Calculated properties

cubic magnesium orthosilicate (space group Fd-3m) by PBEsol => crystal density 3.519 g/cm3, average nearest-neighbor distance 1.791 Å, a-axis lattice constant 8.099 Å, mean Mg-site bond distance (CN = 6) 2.068 Å; vs experiment: density = 3.55 g/cm³ (γ spinel, 298 K, magnesium end-member), a = 8.08 Å (spinel)
CsCl-type TiOs by PBE => crystal density 13.36 g/cm3, average nearest-neighbor distance 2.679 Å, a-axis lattice constant 3.093 Å, mean Os-site bond distance (CN = 8) 2.679 Å; vs experiment: a = 3.077 Å (B2)
orthorhombic Ge2 Pd2 Pt3 Si3 (space group Cmmm) by PBEsol => crystal density 11.63 g/cm3, average nearest-neighbor distance 2.566 Å, a-axis lattice constant 4.583 Å, cell length b 21.52 Å, lattice parameter c 2.976 Å, mean Pt-site bond distance (CN = 8) 2.676 Å
cubic lanthanum aluminate by PBE => crystal density 6.409 g/cm3, average nearest-neighbor distance 2.064 Å, a-axis lattice constant 3.812 Å, mean La-site bond distance (CN = 12) 2.696 Å; vs experiment: a = 3.792 Å (cubic, cubic cell); LaAlO3 (rhombohedral perovskite, R-3c): density = 6.51 g/cm³
stannite-type copper zinc germanium sulfide by r2SCAN => crystal density 4.411 g/cm3, average nearest-neighbor distance 2.273 Å, a-axis lattice constant 5.279 Å, lattice parameter c 10.63 Å, mean S-site bond distance (CN = 4) 2.291 Å; vs experiment: density = 4.354 g/cm³ (stannite, 300 K, X-ray), a = 5.342 Å (reported as stannite, Cu/Zn disorder likely, X-ray diffraction)
tetragonal H4 Li2 Pd1 (space group I4/mmm) by r2SCAN => crystal density 3.182 g/cm3, average nearest-neighbor distance 1.798 Å, a-axis lattice constant 4.809 Å, mean Li-site bond distance (CN = 8) 2.205 Å
trigonal ordered ScIn0.5Ga0.5Se3 (space group P-3m1) by PBE => crystal density 4.667 g/cm3, average nearest-neighbor distance 2.669 Å, a-axis lattice constant 4.341 Å, lattice parameter c 16.32 Å, mean first-shell distance at the Se site 2.731 Å
Sn2HfRuO6 (space group Fm-3m) by PBEsol => crystal density 7.981 g/cm3, average nearest-neighbor distance 2.136 Å, a-axis lattice constant 7.990 Å, mean Ru-site bond distance (CN = 6) 1.952 Å
BiVO4 (space group Cmmm) by PBE => crystal density 6.825 g/cm3, average nearest-neighbor distance 1.961 Å, a-axis lattice constant 7.042 Å, cell length b 7.133 Å, lattice parameter c 3.138 Å, mean Bi-site bond distance (CN = 6) 2.321 Å; vs experiment: BiVO4 (pucherite, Pbcn): density = 6.57 g/cm³ (calculated from X-ray cell)
cubic calcium stannate by r2SCAN => crystal density 5.300 g/cm3, average nearest-neighbor distance 2.175 Å, a-axis lattice constant 4.016 Å, mean Sn-site bond distance (CN = 6) 2.008 Å; vs experiment: a = 3.8 Å (diffraction); CaSnO3 (perovskite type, Pnma): density = 5.572 g/cm³ (X-ray cell volume)
2H-copper aluminum oxide by PBEsol => crystal density 5.136 g/cm3, average nearest-neighbor distance 1.867 Å, a-axis lattice constant 2.848 Å, lattice parameter c 11.28 Å, mean Al-site bond distance (CN = 6) 1.907 Å; vs experiment: a = 2.863, c = 11.314 Å (delafossite, 2H); CuAlO2 (rhombohedral, R-3m): density = 5.104 g/cm³ (X-ray)
orthorhombic Cl5 I1 K6 (space group Cmmm) by PBEsol => crystal density 2.297 g/cm3, average nearest-neighbor distance 3.111 Å, a-axis lattice constant 6.401 Å, cell length b 19.02 Å, lattice parameter c 6.400 Å, mean K-site bond distance (CN = 6) 3.191 Å
wurtzite aluminum nitride by PBE => crystal density 3.201 g/cm3, average nearest-neighbor distance 1.902 Å, a-axis lattice constant 3.129 Å, lattice parameter c 5.016 Å, mean Al-site bond distance (CN = 4) 1.905 Å; vs experiment: density = 3.24 g/cm³, a = 3.11, c = 4.97 Å (wurtzite)
tetragonal C1 Cr1 Nb1 Si1 (space group P4/mmm) by PBE => crystal density 5.926 g/cm3, average nearest-neighbor distance 2.289 Å, a-axis lattice constant 3.238 Å, lattice parameter c 4.946 Å, mean Cr-site bond distance (CN = 6) 2.351 Å
cubic ordered NaIn0.5Al0.5 (space group F-43m) by PBEsol => crystal density 3.482 g/cm3, average nearest-neighbor distance 3.075 Å, a-axis lattice constant 7.102 Å, mean Al-site bond distance (CN = 8) 3.075 Å
Cs2Sn2Cl3I3 (space group P-4m2) by PBE => crystal density 3.776 g/cm3, average nearest-neighbor distance 3.178 Å, a-axis lattice constant 6.028 Å, lattice parameter c 11.98 Å, mean Sn-site bond distance (CN = 6) 3.014 Å
β-silicon nitride (space group P63/m), initial structure: P63/m by PBEsol => crystal density 3.177 g/cm3, average nearest-neighbor distance 1.737 Å, a-axis lattice constant 7.627 Å, lattice parameter c 2.911 Å, shortest Si nearest-neighbor distance 1.734 Å; vs experiment: density = 3.21 g/cm³ (ceramic, 298 K, hot-pressed with 1% MgO, buoyancy), a = 7.606, c = 2.909 Å (β)
hexagonal yttrium dicarbide (space group P6/mmm) by PBEsol => crystal density 6.481 g/cm3, average nearest-neighbor distance 1.986 Å, a-axis lattice constant 2.920 Å, lattice parameter c 3.918 Å, mean C-site bond distance (CN = 3) 1.686 Å; vs experiment: YC2 (I4/mmm): density = 4.58 g/cm³ (X-ray density)
H4CuO2Cl2 (space group C2/m) by r2SCAN (remark: not the ground state) => crystal density 2.567 g/cm3, average nearest-neighbor distance 1.349 Å; vs experiment: H4CuO2Cl2 (phase not stated): density = 2.51 g/cm³ (orthorhombic)
tetragonal bismuth antimonate (space group P-4m2) by PBE => crystal density 8.215 g/cm3, a-axis lattice constant 3.690 Å
InB3N2P2 (space group Pmm2) by PBE+D3(BJ) => crystal density 3.433 g/cm3, average nearest-neighbor distance 1.650 Å, a-axis lattice constant 3.116 Å, cell length b 6.560 Å, lattice parameter c 5.615 Å, mean In-site bond distance (CN = 2) 1.942 Å
orthorhombic ordered Ba0.5Sr0.5RuO3 (space group Pmma), Pmma configuration, 33% heteroatomic pairs by PBEsol => crystal density 7.060 g/cm3, average nearest-neighbor distance 2.098 Å, a-axis lattice constant 5.571 Å, cell length b 7.866 Å, lattice parameter c 5.615 Å
trigonal Al2 As2 Ga1 Sb1 (space group P3m1) by PBE => crystal density 4.239 g/cm3, average nearest-neighbor distance 2.517 Å, a-axis lattice constant 4.180 Å, lattice parameter c 10.23 Å, mean Sb-site bond distance (CN = 4) 2.635 Å
MgCr2O4 (space group Fd-3m) by PBEsol (remark: not the ground state) => crystal density 4.422 g/cm3, average nearest-neighbor distance 1.980 Å, a-axis lattice constant 8.328 Å, mean Cr-site bond distance (CN = 6) 1.987 Å; vs experiment: density = 4.43 g/cm³ (spinel, calculated X-ray density), a = 8.333 Å (picrochromite, spinel, 299 K, X-ray diffraction)